First-principles data

Compound  Symmetry  Case  Functional  Remark  Volume [Å³ per atom]  measured
orthorhombic PbSi₃CGe₃  Pmm2  +1% biaxial strain in the (100) plane  PET-OMAD-S (machine-learned potential)  -  19.6  -
hexagonal Ga₂NP  P6̄m2  -  PBE+D3(BJ)  -  19.6  -
cubic Li₃La  Pm3̄m  -  PET-OMat-S (machine-learned potential)  -  27.0  -
NiTi martensite  -  -3% biaxial strain in the (010) plane  MEAM (force field)  doubtful: it relaxed to a cell whose proportions differ from the given one's by over 8%  13.6  unstrained NiTi (P21/m): volume = 13.73 Å³/atom (diffraction)
tetragonal Ti₂CdN₂  P4mm  at 10 GPa  PBEsol  -  14.5  -
monoclinic ZrNb₂MoN₄  P2/m  +1.6% uniaxial strain along [010]  MACE-MPA-0 (machine-learned potential)  -  11.2  -
orthorhombic Sb₄S₃Se₃  Pmc2₁  +3.6% uniaxial strain along [001]  PBE+D3(BJ)  -  25.2  -
tetragonal Sr₂TiSnO₆  P4/mmm  -  PBEsol  -  12.6  -
tetragonal MgAlCH  P4/mmm  +1.5% uniaxial strain along [110]  SevenNet-0 (machine-learned potential)  -  9.7  -
Zn2GeSiN4  P21  -2% uniaxial strain along [100]  MACE-MPA-0 (machine-learned potential)  -  11.1  -
trigonal Sn₂GeTe₃  P3̄m1  -  PBEsol  -  29.3  -
hexagonal Ir₁₁Ni  P6̄m2  at 2 GPa  r²SCAN  -  13.9  -
tetragonal CsSi  I4₁/acd  +2.25% biaxial strain in the (100) plane  MACE-MPA-0 (machine-learned potential)  -  40.4  unstrained CsSi (P-43n): volume = 38.53 Å³/atom (293 K, diffraction)
B4 MgO  -  +1.5% biaxial strain in the (0001) plane  rigid-ion Morse (force field)  -  11.9  unstrained MgO (Fm-3m): volume = 9.35 Å³/atom (300 K, diffraction)
hexagonal WMoSe₄  P6̄m2  +1.5% biaxial strain in the (0001) plane  PET-MAD-S 1.6+D3(BJ) (machine-learned potential)  -  21.3  -
rhombohedral In₂Sb₂SeTe₅  R3m  -  SevenNet-0+D3(BJ) (machine-learned potential)  -  29.8  -